Computed values

compound, symmetry, case, functional, remark, result, experimental value
Pb2 Te3 Zn1, "Immm, #71", -, OFR2, -, calculated energy gap 0.00 eV, -
Mg1 Pb3 S4, "P4/mmm, #123", under biaxial strain of +2% in the (001) plane, DFT-PBEsol, doubtful: the gap is so narrow that the bands may be inverted, conduction-band effective mass 0.14 m_0, -
Au1 C2 Cs1, "P42/mmc, #131", -, BLYP+D3(BJ), -, G_Hill 13.58 GPa; Hill-averaged Young's modulus 35.81 GPa; elastic stiffness coefficient c11 187.8 GPa; elastic stiffness coefficient c12 4.35 GPa; elastic stiffness coefficient c13 8.08 GPa, -
Au1 Ti1 Zn1, "I4mm, #107", -, mTASK, -, density of states within about 0.2 eV of the Fermi energy 0.451 states/eV per atom; average band velocity magnitude at EF 6.017 10⁵ m/s; electron spin polarization in an energy window around EF 20.11 %; largest on-site spin moment 1.134 μ_B, -
Cd2 Mg2 Se1 Te3, "P3m1, #156", -, DFT (r2SCAN), -, bulk modulus B 41 GPa, -
Al1 Pd2, "C2/m, #12", -, BEEF-vdW, -, enthalpy of formation -0.73 eV atom⁻¹, -
Ag2HgSiSeTe3, P1, -, DFT (r2SCAN), -, conduction-band effective mass 0.21 m_0, -
Be2 S1 Te3 Zn2, "Pmm2, #25", under 2 GPa pressure, DFT-PBEsol, -, directionally averaged hole effective mass (harmonic mean) 0.283 m_0; median photon energy hν for optical transitions 5.060 eV, -
Al8 Co1 Ir1 Pt4, "C2/m, #12", -, hybrid DFT (HSE06), -, density of states within about 0.4 eV of the Fermi energy 0.129 states/eV per atom, -
C22H14N2, "P21/c, #14", under 2 GPa pressure, rVV10, -, conduction-band effective mass 1.25 m_0, -
CH7N7O4, "Pc, #7", -, HSE06+D3(BJ), -, calculated lowest direct bandgap 3.831 eV, -
Cd2 Hg1 Mg1 S4, "I-42m, #121", uniaxial strain ε = -0.8% along [100], vdW-DF3-opt2, -, "directionally averaged hole effective mass (harmonic mean) 0.348 m_0; elastic strain energy 0.124 meV per atom; uniaxial stress (+ tensile, − compressive) -0.195 GPa", -
Co4 N1, "Pm-3m, #221", -, DFT-PBEsol, doubtful: two programs disagree under PBEsol, reflectivity at 589 nm 54.79 %; k at 589 nm 3.141, -
In1 Sb1, -, -, SCAN, -, atomic volume 34.5 Å³ per atom, volume = 34.12 Å³/atom (diffraction)
Ge1 Hf1 Ni1, "P21/m, #11", -, PET-OMat-S (machine-learned potential), -, atomic volume 15.4 Å³ per atom, -
Au1 O2 Rh1, "R-3m, #166", under +1.8% shear between [1-100] and [0001], SCAN0, -, calculated energy gap 2.57 eV, -
C5H5N3O, "P-1, #2", under 8 GPa pressure, MACE-MPA-0+D3(BJ) (machine-learned potential), -, atomic volume 7.7 Å³ per atom, "C5H5N3O (P-1) at ambient pressure: volume = 9.55 Å³/atom (10 K, diffraction)"
Co3 Fe8 Ni3 Pt2, "Amm2, #38", "biaxially strained by +1.6% in the (100) plane, cell otherwise fixed", DFT-PBEsol, -, "density of states within about 0.4 eV of the Fermi energy 1.011 states/eV per atom; electron spin polarization in an energy window around EF -44.76 %; largest on-site spin moment 2.728 μ_B; elastic strain energy 8.672 meV per atom; average in-plane normal stress (+ tensile, − compressive) 7.172 GPa", -
Al1 Sr6 Zn1, "Pmmm, #47", -, vdW-DF-cx, doubtful: it includes the strain energy of another functional's geometry, configurational energy (I4/mmm ordering taken as zero) 5.571 meV per atom, -
Co4 In3 Zn1, "P4/mmm, #123", -, DFT (r2SCAN), -, atomic volume 13.9 Å³ per atom, -
Br2 H6 S1 Se1, "R3m, #160", under biaxial strain of -1% in the (0001) plane, DFT (LDA), -, conduction-band effective mass 0.33 m_0, -
B3 ZnO, -, -, DD-RSH-CAM, -, calculated energy gap 3.21 eV, band gap = 3.27 eV (zinc blende)
Nb1 S3 Se5 W3, "P3m1, #156", under biaxial strain of +1% in the (0001) plane, r²SCAN+D3(BJ), -, strain along the (0001) plane normal -0.349 %, -
K2 Tl3, "I4/mmm, #139", -, r²SCAN+D3(BJ)-ATM, doubtful, density of states within about 0.2 eV of the Fermi energy 0.180 states/eV per atom, -
H1 Li2 P1 S4, "P1, #1", -, DFT (r2SCAN), -, conduction-band effective mass 1.18 m_0, -
Co1 Mg4 S1 Te4, "I-4, #82", -, B3PW91, -, largest on-site spin moment 2.472 μ_B, -
Cu3 Ta1 Zr2, "P4/mmm, #123", -, PET-OMat-S (machine-learned potential), -, bulk modulus B 134 GPa, -
Mn2Co3Si, P63/mmc, -, DFT (r2SCAN), -, magnetic moment 2.07 Bohr magnetons per atom, -
Nb1 Pt1 Sn1 Te6, "R3, #146", under biaxial strain of -2% in the (0001) plane, r²SCAN+rVV10, -, "density of states within about 0.2 eV of the Fermi energy 0.509 states/eV per atom; elastic strain energy 6.046 meV per atom; average in-plane normal stress (+ tensile, − compressive) -1.486 GPa", -
As5 B6 Sb1, "Pm, #6", -, DFT-PBEsol, without LO-TO splitting, highest phonon wavenumber at q = 0 (without LO–TO splitting) 724 cm-1, -
Ge6 Si1 Sn5, "P3m1, #156", under biaxial strain of -2% in the (0001) plane, DFT (r2SCAN), -, lattice constant a 4.182 Å; lattice constant c 21.12 Å; theoretical density 5.489 g cm⁻³; mean nearest-neighbour (NN) spacing 2.533 Å; shortest Si–neighbor distance in the first coordination shell 2.517 Å; maximum first-shell bond length around silicon 2.606 Å, -
MoMn3, Cmcm, -, DFT-PBEsol, -, theoretical density 9.067 g cm⁻³; mean nearest-neighbour (NN) spacing 2.447 Å; lattice constant a 5.706 Å; b-axis length 8.200 Å; lattice constant c 4.082 Å; average Mn-site bond length (14 nearest neighbors) 2.656 Å, -